Formula, Space group, System, Theory, Remark, Result, expt.
hexagonal-diamond Ge, P63/mmc, +0.8% uniaxial strain along [11-20], PBEsol, -, "energy relative to the unstrained cell 0.528 meV/atom; uniaxial stress, positive in tension 0.951 GPa", -
TaN, P63/mmc, -, LDA, -, elastic constant C13 201.2 GPa; elastic constant C33 717.6 GPa; elastic constant C44 245.2 GPa, -
Sc3CoB2C2, Imm2, -, PBEsol, -, volume 11.6 Å³ per atom, -
CdZnTe2, R3m, -, bond-order (force field), -, lowest optical phonon at the zone centre (negative if imaginary) 62.13 cm⁻¹, -
BaH2, P42/mnm, -, PBE0@PBE, -, calculated band gap 3.60 eV, -
SnSe2, -, sheet, MACE-MPA-0 (machine-learned potential), -, mean in-plane Young's modulus of the sheet 49.50 N/m, -
Ca4CBr4, I4/mmm, -, PET-MAD-S 1.6+D3(BJ) (machine-learned potential), -, formation energy -1.64 eV per atom, -
Zr3TiO8, I-42m, -, MACE-MPA-0 (machine-learned potential), -, volume 11.5 Å³ per atom, -
Zn6PAs3, R-3m, -, LDA, doubtful: it includes the strain energy of another functional's geometry, formation energy 0.07 eV per atom, -
CsCl-type RuAl, -, at the lattice parameters of RuGa, PBEsol, -, elastic constant C44 130.7 GPa; Poisson's ratio (Hill average) 0.274; longitudinal speed of sound in a polycrystal 6.680 km/s; transverse speed of sound in a polycrystal 3.728 km/s; elastic Debye temperature 520.6 K, "unstrained RuAl (Pm-3m): Poisson's ratio 0.28 (polycrystal, experimental column of Table 8)"
Zr4CN3, R-3m, under biaxial strain of -1.2% in the (0001) plane, PET-OMat-S (machine-learned potential), -, volume 12.2 Å³ per atom, -
HgCdSTe, P-4m2, -, r2SCAN, -, lowest optical phonon at the zone centre (negative if imaginary) 11.88 cm⁻¹, -
In2AlGaN3As, Cm, -, PBEsol, -, formation energy -0.23 eV per atom, -
TaVO5, C2/m, under biaxial strain of -1% in the (001) plane, PBE, -, calculated smallest direct gap 1.710 eV, -
FeB-type TiB, -, -, PBE, -, density of states within about 0.4 eV of the Fermi level 0.535 states/eV per atom, -
LaBiAl2O6, R32, under biaxial strain of -1.5% in the (0001) plane, PET-OMAD-S (machine-learned potential), -, volume 10.6 Å³ per atom, -
CoWP, Pnma, +0.5% uniaxial strain along [010], r2SCAN, -, lattice constant a 5.744 Å; lattice constant b 3.747 Å; lattice constant c 6.680 Å; density 12.65 g/cm³; mean distance to the nearest neighbour 2.229 Å; shortest distance from Co to its first shell of neighbours 2.165 Å, -
PtLiSi, F-43m, under biaxial strain of +1% in the (001) plane, MACE-MPA-0 (machine-learned potential), without LO-TO splitting, highest zone-center phonon 433 cm⁻¹, -
InAlSb2, R3m, -3% [0001] uniaxial strain, r2SCAN, -, electron effective mass 0.14 electron masses, -
ScCu3In2O6, C2/m, -, r2SCAN, doubtful, hole mass (harmonic mean over directions) 3.362 m_e, -
RbO3Br, R3m, -, PET-OMAD-S (machine-learned potential), without LO-TO splitting, highest zone-center phonon 768 cm⁻¹, -
Cs2NaAgF6, Fm-3m, -, PET-MAD-S 1.6 (machine-learned potential), without LO-TO splitting, highest zone-center phonon 407 cm⁻¹, -
InP, -, under biaxial strain of +1% in the (001) plane, PBE+D3, -, calculated band gap 0.51 eV, unstrained InP (F-43m): band gap 1.34 eV (298 K)
MoO3, -, "sheet, under an in-plane biaxial strain of -0.75%", HSE06, -, calculated smallest direct gap 3.733 eV, -